Computed values

formula; symmetry; functional; formation energy [eV per atom]; measured
Pt2La2O7; Fd-3m, No. 227; r2SCAN; -2.12; -
SiF4; I-43m, No. 217; r2SCAN+rVV10; -3.40; -
HfFe4Al8; I4/mmm; r2SCAN; -0.36; -
W2Si; Fddd, No. 70; r2SCAN; -0.16; -
CaCo2Ga3; Cmcm; r2SCAN; -0.34; -
VNbO4; P21/c, No. 14; r2SCAN+U; -2.81; -
TiHfO4; P2/c, No. 13; r2SCAN; -3.54; TiHfO4 (orthorhombic alpha-PbO2 type, disordered, Pbcn): formation enthalpy = -2034 kJ/mol (powder, 298 K, oxide-melt solution calorimetry with tabulated oxide enthalpies)
TeBr; C2/m; rev-vdW-DF2; -0.22; -
FeY; R-3m, No. 166; r2SCAN; 0.14; -
In3Rh2La3; C2/m, No. 12; r2SCAN; -0.79; -
KTlSe3; P21/c; r2SCAN; -0.60; -
CaSr2P2; Cmc21, No. 36; LAK; -1.24; -
Pd2P2O7; C2/c; r2SCAN; -1.64; -
pyrochlore V2Y2O7; -; r2SCAN+U; -3.21; -
Mn2VO7P; Cm, No. 8; r2SCAN+U; -2.41; -
Pd3Cs2; R-3m, No. 166; r2SCAN; 0.11; -